DFT (r2SCAN) gives Al2Mg2Rh3 (#166) a volume of 16 Å³/atom.
r2SCAN+rVV10 predicts that K4Se14Zr3 (#15) has a volume of 30 Å³/atom.
As measured, Na2O3Pt (C2/c) has a volume of 11.23 Å³/atom (diffraction). DFT (r2SCAN) predicts that Na2O3Pt (#12) has a volume of 11 Å³/atom.
r2SCAN+rVV10 gives LiN4PSiZn (#7) a volume of 10 Å³/atom.
r2SCAN+rVV10 predicts that Br8CdF32Rb6 (#89) has a volume of 18 Å³/atom.
DFT (r2SCAN) gives KAlW2O8 (potassium aluminum tungstate) (#164) a volume of 16 Å³/atom.
r2SCAN+rVV10 gives La2CoN3 (Immm) a volume of 15 Å³/atom.
DFT (r2SCAN) gives O4RbVZn (#33) a volume of 17 Å³/atom.
rev-vdW-DF2 predicts that PbSn2I6 (R-3m) has a volume of 41 Å³/atom.
DFT (r2SCAN) predicts that BePtSi3 (#8) has a volume of 16 Å³/atom.
DFT (r2SCAN) predicts that K3PtH6 (P-3m1) has a volume of 21 Å³/atom.
When Li3TaO4 (C2/c) is measured, the volume is 9.43 Å³/atom (293 K, diffraction). r2SCAN+rVV10 gives β-lithium orthotantalate a volume of 9 Å³/atom.
r2SCAN+U predicts that CrLiNi2O4 (#139) has a volume of 9 Å³/atom.
When Sb2SrZn2 (P-3m1) is measured, the volume is 27.06 Å³/atom (diffraction). DFT (r2SCAN) gives Sb2SrZn2 (#164) a volume of 27 Å³/atom.
DFT (r2SCAN) predicts that In3Sr (#194) has a volume of 29 Å³/atom.
DFT (r2SCAN) predicts that Ra3Ba2Ge3 (I-42m) has a volume of 40 Å³/atom.
DFT (r2SCAN) predicts that PtSc2Tc (#123) has a volume of 17 Å³/atom.
DFT (r2SCAN) predicts that O12Tl6U (#148) has a volume of 14 Å³/atom.
DFT (r2SCAN) predicts that MgNb2S4 (#6) has a volume of 18 Å³/atom.
HSE06+D3 gives Cd5Cl10S4Zr2 (#164) a volume of 24 Å³/atom.
hybrid DFT (HSE06) gives In2GaAlO6 (P-6m2) a volume of 11 Å³/atom.
DFT (r2SCAN) gives BCaLaO4 (#155) a volume of 13 Å³/atom.
r2SCAN+rVV10 predicts that Na2SiTe3 (P-1) has a volume of 31 Å³/atom.
Experiment gives KBiS2 (R-3m) a volume of 27.18 Å³/atom (293 K, diffraction). r2SCAN+rVV10 predicts that KBiS2 (potassium bismuth sulfide) (#15) has a volume of 29 Å³/atom.
When PbPd2Y2 (P4/mbm) is measured, the volume is 21.95 Å³/atom (diffraction). DFT (PBE) predicts that PbPd2Y2 (#127) has a volume of 23 Å³/atom.
r2SCAN+D4 predicts that ZnNbOCl4 (Cm) has a volume of 22 Å³/atom.
DFT (r2SCAN) predicts that BaNiSn4 (#63) has a volume of 26 Å³/atom.
DFT (r2SCAN) gives Ga3HHf3W2 (#193) a volume of 16 Å³/atom.
DFT (r2SCAN) gives As2BaCoNb (#119) a volume of 22 Å³/atom.
hybrid DFT (HSE06) gives Ba2BiPaO6 (P21/c) a volume of 17 Å³/atom.
DFT (r2SCAN) gives Cs2P2Pt (#51) a volume of 36 Å³/atom.
r2SCAN+rVV10 predicts that As2BeNa (#129) has a volume of 19 Å³/atom.